r²SCAN+rVV10 predicts that La3AsTe3 (P213) has an E<sub>f</sub> of -1.9 eV atom⁻¹.
r2SCAN gives the (100) surface of ruthenium tantalum oxide RuTaO<sub>4</sub> (I4<sub>1</sub>md) a work function of 5.4 eV.
r2SCAN gives K2Sb4O11 (R-3c) an E<sub>f</sub> of -1.6 eV atom⁻¹.
r2SCAN gives Ni3CuGe4 (Pm) a crystallographic density D<sub>x</sub> of 7.96 g/cm³, a cohesive energy of 4.32 eV atom⁻¹ and an electronic density of states at the Fermi level N(E<sub>F</sub>) of 0.369 per eV per atom.
r2SCAN gives CaAl3 (Cmcm) a crystallographic density D<sub>x</sub> of 2.28 g/cm³, a cohesive energy of 3.46 eV atom⁻¹ and an electronic density of states at the Fermi level N(E<sub>F</sub>) of 0.325 per eV per atom.
r²SCAN+rVV10 predicts that the magnesium gallium selenide MgGa<sub>2</sub>Se<sub>4</sub> (Pbam) has a crystallographic density D<sub>x</sub> of 4.66 g/cm³ and a cohesive energy of 3.53 eV atom⁻¹.
HSE06 gives orthorhombic LaTaO<sub>4</sub> an average volume per atom of 14 Å³/atom. Experimentally, it has a volume of 13.61 Å³/atom (diffraction).
r²SCAN+rVV10 predicts that the (001) surface of InGa2Te3 (C2/m) has an ionization potential of 5.2 eV.
r²SCAN+rVV10 gives the (001) surface of Cu3ZnTi24Se48I (Pm) a surface formation energy of 0.1 J/m2.
r2SCAN predicts that the titanium rhenium oxide Ti<sub>3</sub>ReO (Cmcm) has an average volume per atom of 14 Å³/atom.
r2SCAN gives TiO2 (Fmm2) a magnetic moment per atom of 0.0 μ_B/atom.
r2SCAN predicts that the orthorhombic Mn<sub>2</sub>B(001) surface (Fddd) has a surface formation energy of 2.8 J/m2.